DFT results

CdSnO₃ (cadmium metastannate) (space group Pnma, orthorhombic) (+1.5% uniaxial strain along [010]) was studied in HSE06@PBE, where its theoretical band gap Eg equals 2.43 eV. As measured, unstrained CdSnO3 (Pnma) has a band gap of 3.0 eV (powder).

B20 nickel monosilicide (space group P2₁3, cubic) was studied in optB86b-vdW, where its density of electronic states g(E) within roughly 0.2 eV on either side of the Fermi level equals 0.339 states/eV per atom.